{"compound": "PbGe3", "space_group": "P3m1", "method": "r²SCAN", "volume [Å³/atom]": 27}
{"compound": "Sb4SeTe5", "space_group": "P1", "system": "+1% biaxial strain parallel to (010)", "method": "SevenNet-0+D3(BJ) (machine-learned potential)", "volume [Å³/atom]": 31}
{"compound": "Pt", "method": "r²SCAN+rVV10", "volume [Å³/atom]": 15, "experiment": "volume 15.09 Å³/atom (diffraction)"}
{"compound": "ScGaAl2N4", "space_group": "Pm", "system": "+1.6% biaxial strain in the (001) plane", "method": "PET-MAD-S 1.6 (machine-learned potential)", "volume [Å³/atom]": 12}
{"compound": "TaSi3C4", "space_group": "Pm", "system": "at 3 gigapascals", "method": "GGA-PBEsol", "volume [Å³/atom]": 12}
{"compound": "Ga2InBP4", "space_group": "P3m1", "method": "GGA-PBE", "volume [Å³/atom]": 20}
{"compound": "TlCr2", "space_group": "I4/mmm", "method": "PET-MAD-S 1.6 (machine-learned potential)", "volume [Å³/atom]": 15}
{"compound": "PbTlLi2", "space_group": "Fm-3m", "method": "GGA-PBE", "volume [Å³/atom]": 22}
{"compound": "WC", "space_group": "P63mc", "system": "+3.6% biaxial strain parallel to (0001)", "method": "MACE-MPA-0 (machine-learned potential)", "volume [Å³/atom]": 13, "experiment": "unstrained WC (P-6m2): volume 10.38 Å³/atom (diffraction)"}
{"compound": "Ni2LaGe2", "space_group": "I4/mmm", "method": "GGA-PBEsol", "volume [Å³/atom]": 17}
{"compound": "CeAl4", "space_group": "I4/mmm", "method": "SevenNet-l3i5 (machine-learned potential)", "volume [Å³/atom]": 20}
{"compound": "Ti2STe3", "space_group": "P3m1", "method": "rev-vdW-DF2", "volume [Å³/atom]": 25}